Calculated properties

Al2V4O9 (C2/c) by r2SCAN+U shifted to the HSE06 gap => RI (long-wavelength limit) 2.19, high-frequency dielectric constant 4.79, refractive index at 589 nm 2.39, optical anisotropy Δn in the long-wavelength limit 0.140, birefringence (λ = 589 nm) 0.348, direct absorption onset at α = 1 μm⁻¹ 2.34 eV
CH8AsN3O4 (P2_1/c, monoclinic) by r2SCAN+rVV10 => average volume per atom 9 A^3/atom; vs experiment: volume = 9.58 Å³/atom (295 K, diffraction)